First-principles data

[r2SCAN] HfWO5 (I4mm): volume = 19 Å³/atom
[PBEsol] Ca2ZrSnO6 (Pmm2): volume = 14 Å³/atom
[SevenNet-l3i5 (machine-learned potential)] cesium lead triiodide (CsPbI3) (I4/mcm): volume = 51 Å³/atom; vs experimental value: CsPbI3 (Pnma): volume = 44.39 Å³/atom (293 K, diffraction)
[PBE+D3(BJ)] PbZnSeTe (R3m): volume = 34 Å³/atom
[PBEsol] Fe5Co3PtNi (Amm2), +2% biaxial strain in the (001) plane: volume = 11 Å³/atom
[PBE] titanium monocarbide (TiC) (P63mc): volume = 12 Å³/atom; vs experimental value: TiC (Fm-3m): volume = 10.13 Å³/atom (diffraction)
[PBEsol] Nowotny–Juza lithium zinc nitride: volume = 10 Å³/atom; vs experimental value: volume = 9.67 Å³/atom (diffraction)
[PBEsol] ordered Sn0.3Ge0.4Si0.3 (Cm), -1% biaxial strain in the (001) plane: volume = 25 Å³/atom
[PBE] GaAlAsSb (Pmm2): volume = 27 Å³/atom
[PBE] La2Ni5Cu5 (Amm2): volume = 15 Å³/atom
[PET-OMat-S (machine-learned potential)] wurtzite GaN (P63mc), at 6 GPa: volume = 11 Å³/atom; vs experimental value: GaN (P63mc) at ambient pressure: volume = 11.52 Å³/atom (diffraction)
[PBEsol] ordered ZnSe0.5Te0.5 (P3m1), at 6 GPa: volume = 23 Å³/atom
[PET-MAD-S 1.6 (machine-learned potential)] PbSi3C2Ge2 (Cmm2), -1% uniaxial strain along [001]: volume = 17 Å³/atom
[PW91] diamond cubic silicon: volume = 20 Å³/atom; vs experimental value: volume = 20.02 Å³/atom (diffraction)
[PBEsol] barium cuprate (BaCuO2) (Cmmm): volume = 15 Å³/atom
[LDA] ordered Hf0.375Zr0.625N (P-6m2), +1.5% uniaxial strain along [0001]: volume = 12 Å³/atom
[PBE+D3] BiSb3SeTe5 (Cm), -3% biaxial strain in the (100) plane: volume = 32 Å³/atom
[RPBE] WGe (P-6m2): volume = 16 Å³/atom
[SevenNet-l3i5 (machine-learned potential)] Cu5Al3 (P-6m2): volume = 14 Å³/atom
[PBE] rubidium cadmium trifluoride (RbCdF3) (Pm-3m), -0.75% biaxial strain in the (110) plane: volume = 18 Å³/atom
[LDA] vanadium disulfide (VS2) (P-3m1): volume = 15 Å³/atom
[MACE-MPA-0 (machine-learned potential)] Rb6GaAlO6 (Cm), -2.4% biaxial strain in the (001) plane: volume = 20 Å³/atom
[PBEsol] Mn2CoNi (P4/mmm): volume = 12 Å³/atom
[optB86b-vdW] phosphorus (P) (Cmce), at 1 GPa: volume = 18 Å³/atom; vs experimental value: P (Cmce) at ambient pressure: volume = 19.03 Å³/atom (293 K, diffraction)